Simulation summary

* SrCa3Ni4(SO4)8 (C2), (11-1) surface: GGA-PBEsol (remark: may be polar) surface energy 0.5 J/m²
* B27 HfB, dilute Cu impurity: r²SCAN E_sol(Cu) 0.89 eV, E_sol(Cu) at the solubility limit 1.35 eV, volume change per Cu solute atom 9.1 Å³, excess of the dissolution enthalpy at saturation over its element-referenced value 0.46 eV
* S1 Se2 Zn3 (Cc): r²SCAN optical dielectric constant calculated with r2SCAN 6.08
* Br6 Cs1 V2 (P-31m): r2SCAN+rVV10 average volume per atom 35 Å³/atom
* cubic In2Ge2O7, gap: HSE06, wavelength: 589, thickness: 500: r2SCAN with independent particles and HSE06's gap polarization-dependent absorption edge shift 0.00 eV, abs. coeff. (589 nm) 0.00 per μm, theoretical maximum solar cell efficiency for a film 500 nm thick 0.0 %, ε_∞ (IPA) 3.94, Abbe's number 33.8
* wolframite-type ScNbO4(010) slab (P2/c): r²SCAN r2SCAN E_ads(H2, molecular) -0.14 eV
* C4 Ga1 V8 (C2/m), dilute Si impurity: r²SCAN E_sol(Si) -0.69 eV, E_sol(Si) at the solubility limit 0.55 eV, volume change per Si solute atom -2.2 Å³
* Co1 Ni1 U1 (Imma): r²SCAN magnetic moment per atom 0.0 Bohr magnetons per atom
* Cu1 Dy3 Se7 Sn1 (P6_3): r2SCAN+rVV10 D_calc 7.11 g cm⁻³, formation energy ΔE_cp relative to the most competing phases 13 meV atom⁻¹; vs observed: density = 7.1505 g/cm³ (hexagonal, calculated from lattice parameters)
* Hf3 In5 (Cmmm): r²SCAN incompressibility 95 GPa
* Y10Sn4C3 (I4/mmm): r²SCAN incompressibility 79 GPa
* Al16 Hf6 Os7 (Fm-3m): r²SCAN magnetic moment per atom 0.0 Bohr magnetons per atom
* N2 O1 Ti6(001) slab (Pnnm): r2SCAN+rVV10 surface energy 2.8 J/m²
* CdI2-type MgI2 (P-3m1): r2SCAN+rVV10 average volume per atom 34 Å³/atom; vs observed: volume = 34.18 Å³/atom (150 K, diffraction)
* Li2BaSiTe4 (I-42m): HSE E_f -1.0 eV/atom
* Nb1 V2(211) slab (Fd-3m): r²SCAN surface energy 2.8 J/m²
* Cu1 Fe1 Ge2 Ni1(010) slab (Pmma): r²SCAN surface energy 1.4 J/m²
* Pd3 Sc5(11-22) slab (P6_3/mcm): r²SCAN work function Φ 3.4 eV
* D019 WIr3: r²SCAN magnetic moment per atom 0.0 Bohr magnetons per atom
* Ni3(PO4)2·8H2O (C2/m): r2SCAN+U+rVV10 average volume per atom 8 Å³/atom; vs observed: volume = 7.99 Å³/atom (298 K, diffraction)
* Mg2CdTeSe2 (Cmc21): HSEsol computed smallest direct gap 2.74 eV, computed electronic band gap E_g with SOC included 2.55 eV, D_calc 4.33 g cm⁻³, formation energy ΔE_cp relative to the most competing phases 60 meV atom⁻¹
* Dy1 Rb1 Se4 (P4/nbm): r2SCAN+rVV10 incompressibility 41 GPa
* C3 Pb1 Ti4(0001) slab (P6_3/mmc): r2SCAN+rVV10 work function Φ 4.8 eV
* Ba1 Ge1 O6 Te1 (P312): r2SCAN, of the electrons alone, at long wavelengths birefringence Δn 0.113, optical refractive index 1.801